DFT results

compound  symmetry  theory  volume [Å³ per atom]  experimental value
KBaCeSbO6  F-43m, #216  r²SCAN  15.1  -
PtPb  P63/mmc  r²SCAN  22.3  volume = 21.49 Å³/atom (diffraction)